| Crystal | Space group | System | measured | Theory | Remark | Result |
|---|---|---|---|---|---|---|
| HfCu$_2$Ba$_2$S$_5$ | C2/m, No. 12 | - | - | r²SCAN+rVV10 | - | volume 22 Å³/atom |
| Al$_2$SrO$_4$ | Fd-3m, No. 227 | - | Al2SrO4 (P21): optical gap 6.5 eV (onset of fundamental absorption in VUV spectra) | DFT-HSE06 | - | calculated minimum direct band gap 5.48 eV; crystal density 4.23 g cm⁻³; formation energy with respect to competing phases 323 meV atom⁻¹ |
| Cu10Sb3 | P63/m | - | - | DFT-r2SCAN | - | crystal density 9.00 g cm⁻³; formation energy with respect to competing phases 86 meV atom⁻¹; atomization energy per atom 3.50 eV/atom; electronic density of states at the Fermi level N(E$_F$) 0.21 per eV per atom |
| Ga$_3$Fe$_{10}$LaC | Fmm2, No. 42 | - | - | DFT-r2SCAN | - | crystal density 7.39 g cm⁻³; formation energy with respect to competing phases 73 meV atom⁻¹; atomization energy per atom 4.57 eV/atom; electronic density of states at the Fermi level N(E$_F$) 0.52 per eV per atom |
| Ga$_3$Zn$_2$Tb$_2$(1 3 1) surface | Cmcm, No. 63 | - | - | DFT-r2SCAN | - | workfunction 3.8 eV |
| Ti4TaIr | C2/m | (010) surface | - | PET-MAD, on structures that it relaxed and DFT didn't | on (010), with the saddle 0.86 eV below the gas | activation energy for dissociative chemisorption of H$_2$O(g) (ML potential energies and geometries) 0.00 eV |
| AgLa$_3$SiS$_7$ | P6$_3$, No. 173 | start: r²SCAN | - | GW (G₀W₀@r²SCAN) | - | calculated E$_{gap}$ 3.1 eV |
| h-BN | P63/mmc | C on N's site | - | the study of a defect (r²SCAN+rVV10, along one configuration coordinate) | - | FWHM of the defect emission band at 300 K 0.56 eV; Huang-Rhys factor of the defect 2.1 |